Computed values

When C₁₀H₂₄Cu₂N₄O₈ (P-1) is calculated with LDA+U (remark: not the ground state), the calculated band gap is 1.23 eV.
We ran DFT (PBEsol) on Mn₃CoNi₄ intermetallic (P4/mmm) ((001)-plane biaxial strain: +1.5%) (remark: doubtful) and found that its strain-induced change in total energy is 3.248 meV/atom.
We ran HSE12s on HfNbCrN3 (C2/m) (remark: not the ground state) and found that its calculated band gap is 0.00 eV.
We ran DFT (PBEsol) on hematite (Fe₂O₃) (shear strain of +1.12% between the [11-20] and [0001] directions) and found that its calculated band gap is 0.00 eV. When unstrained Fe2O3 (hematite (corundum type), R-3c) is measured, the band gap is 2.0 eV (literature experiment).
We ran HSE06 hybrid DFT on Ba2HfSnS6 (Pmn21) and found that its calculated E_g (direct) is 2.201 eV.
We ran DFT (PBEsol) on ordered Na₀.₅K₂.₅P (P3m1) and found that its crystal density is 1.795 g cm⁻³, its average distance from each atom to its closest neighbor is 3.135 Å, its cell parameter a is 5.575 Å, its length of lattice vector c is 9.638 Å and its ⟨d_NN⟩ (Na site, 11-fold coordination) is 3.509 Å.
We ran HSE06 hybrid DFT on Sc₂CuGa₃ intermetallic (P3m1) and found that its bulk modulus is 91 GPa.
When CrB3 (R-3m) is calculated with r2SCAN meta-GGA, the volume per atom is 7.9 A^3/atom.